Computed values

When tetragonal SrLu₂Ga₂O₇ (No. 139) is calculated with r2SCAN meta-GGA, the volume is 12 Å³/atom. Experiment gives SbBr3 (P212121) a volume of 34.39 Å³/atom (diffraction). We ran r2SCAN meta-GGA on rhombohedral SbBr₃ (No. 161) and found that its volume is 39 Å³/atom.